First-principles data

1. hexagonal MgNi2Al (space group P6_3/mmc, hexagonal): vdW-DF-cx (remark: without LO-TO splitting) maximum zone-center phonon frequency (no LO-TO splitting) 358 1/cm
2. orthorhombic Co3Fe5 (space group Pmm2, orthorhombic): HSE06 calculated band-gap energy 0.00 eV
3. orthorhombic Cd5Zn2Se3Te4 (space group Imm2, orthorhombic): PET-MAD-S 1.6 (machine-learned potential) (remark: without LO-TO splitting) maximum zone-center phonon frequency (no LO-TO splitting) 158 1/cm
4. cubic SrCrF6 (space group Fm-3m, cubic): PET-OMat-S (machine-learned potential) B0 49 GPa
5. tetragonal Ga5H9 (space group I4mm, tetragonal): HSE06+D3 calculated band-gap energy 3.39 eV
6. CrNi7 (space group Fm-3m): BLYP magnetization M 0.57 μB per atom
7. hexagonal tantalum carbide (TaC) (space group P-62m, hexagonal): LDA near-Fermi-level density of states (DOS, window half-width ≈ 0.2 eV) 0.684 states/eV per atom
8. tetragonal UFeGa5 (space group P4/mmm, tetragonal): AM05 magnetization M 0.16 μB per atom
9. monoclinic Rb2HfCl4Br2 (space group C2/m, monoclinic): PBEsol (remark: doubtful) directionally averaged hole effective mass (harmonic mean) 1.464 m₀
10. hexagonal Fe4InGaN2 (space group P-6m2, hexagonal): PBEsol E_form -0.11 eV/atom
11. orthorhombic Cs2TlAs (space group Amm2, orthorhombic): HSE06 calculated band-gap energy 0.70 eV
12. A15 Ti3Ir, under uniaxial strain of -1% in the [001] direction: LDA average volume per atom 14.8 Å³ per atom [lab value: unstrained Ti3Ir (Pm-3n): volume 15.71 Å³/atom (diffraction)]
13. rhombohedral Li2CaAg2Sb2 (space group R-3m, rhombohedral): PET-OMAD-S (machine-learned potential) stiffness matrix element C44 15.38 GPa, polycrystalline Poisson's ratio ν (Hill average) 0.279, polycrystalline longitudinal sound velocity 3.697 km/s, polycrystalline shear wave velocity 2.047 km/s, Debye temperature from elastic wave velocities 245.9 K
14. orthorhombic TiNi5 (space group Cmmm, orthorhombic): r²SCAN+rVV10 E_form -0.26 eV/atom
15. Mo2GaC MAX phase, under uniaxial strain of -2.4% in the [0001] direction: LDA near-Fermi-level density of states (DOS, window half-width ≈ 0.2 eV) 0.568 states/eV per atom
16. orthorhombic LaSc3Se6 (space group Imm2, orthorhombic): SCAN directionally averaged hole effective mass (harmonic mean) 0.524 m₀
17. trigonal TlCaSbBr6 (space group P312, trigonal): PBEsol directionally averaged hole effective mass (harmonic mean) 1.263 m₀, Hill shear modulus 4.99 GPa, Young's modulus (Voigt–Reuss–Hill average) 13.48 GPa, stiffness matrix element C11 27.69 GPa, stiffness matrix element C12 17.26 GPa
18. triclinic C6H6N4O2 (space group P-1, triclinic), +2% equibiaxial strain in (100), other strain components zero: rVV10 (remark: doubtful) directionally averaged hole effective mass (harmonic mean) 4.849 m₀
19. monoclinic Fe2Ru2Pt4Ni5 (space group Cm, monoclinic): PET-OMat-S (machine-learned potential) B0 169 GPa
20. trigonal In4Ga2Te3Se3 (space group P3m1, trigonal): vdW-DF directionally averaged hole effective mass (harmonic mean) 0.159 m₀
21. tetragonal ScFe2CoC (space group P4/mmm, tetragonal): r²SCAN+rVV10 near-Fermi-level density of states (DOS, window half-width ≈ 0.2 eV) 0.903 states/eV per atom, spin polarisation near the Fermi level -45.03 %, largest local spin magnetic moment μ_spin 2.281 Bohr magnetons
22. rhombohedral TiAlN2 (space group R-3m, rhombohedral): optPBE-vdW E_form -1.52 eV/atom
23. rhombohedral CrHgO2 (space group R-3m, rhombohedral): PET-OMat-S (machine-learned potential) Hill shear modulus 26.90 GPa, Young's modulus (Voigt–Reuss–Hill average) 74.66 GPa, stiffness matrix element C11 197.0 GPa, stiffness matrix element C12 63.52 GPa, stiffness matrix element C13 68.01 GPa, stiffness matrix element C33 205.4 GPa
24. tetragonal Sc2OsPd (space group P4/mmm, tetragonal): HSE06 (remark: doubtful) average Fermi velocity 5.747 10⁵ m/s
25. orthorhombic Gd3RuO7 (space group Cmcm, orthorhombic), biaxially strained by -1.5% in the (010) plane: PBEsol lattice constant a 10.41 Å, unit cell dimension b 7.347 Å, lattice parameter c 7.266 Å, density 8.184 g/cm3, average nearest-neighbor distance ⟨dNN⟩ 2.074 Å, shortest bond length from O to its first coordination sphere 1.933 Å [lab value: Gd3RuO7 (Cmcm): a = 10.643, b = 7.345, c = 7.38 Å (diffraction, on the paper's own axes)]
26. Bi2S2Se (space group R-3m): rev-vdW-DF2 average volume per atom 27.1 Å³ per atom
27. monoclinic Pb3MoO6 (space group C2/m, monoclinic): EV93 absorption edge at α = 10 μm⁻¹ 2.252 eV, R at 589 nm 31.04 %, n at 589 nm 3.505, Im(ñ) at 589 nm 0.192, n at 193 nm 1.968, Im(ñ) at 193 nm 1.232
28. InBAsSb (space group P4/mmm): PET-MAD-S 1.6 (machine-learned potential) B0 75 GPa
29. Au3Ag4 (space group Immm), +0.75% uniaxial strain along [100]: EAM (force field) E_strain 0.315 meV atom⁻¹, uniaxial stress (+ tensile, − compressive) 0.780 GPa
30. orthorhombic MgGa2SiAs4 (space group Aem2, orthorhombic): SG4 E_form -0.22 eV/atom
31. orthorhombic MnAg5 (space group Cmmm, orthorhombic): HSE06 calculated band-gap energy 0.00 eV
32. CrAs2 (space group P-6m2): vdW-DF Hill shear modulus 39.42 GPa, Young's modulus (Voigt–Reuss–Hill average) 100.7 GPa, stiffness matrix element C11 109.1 GPa, stiffness matrix element C12 55.17 GPa, stiffness matrix element C13 36.74 GPa, stiffness matrix element C33 221.2 GPa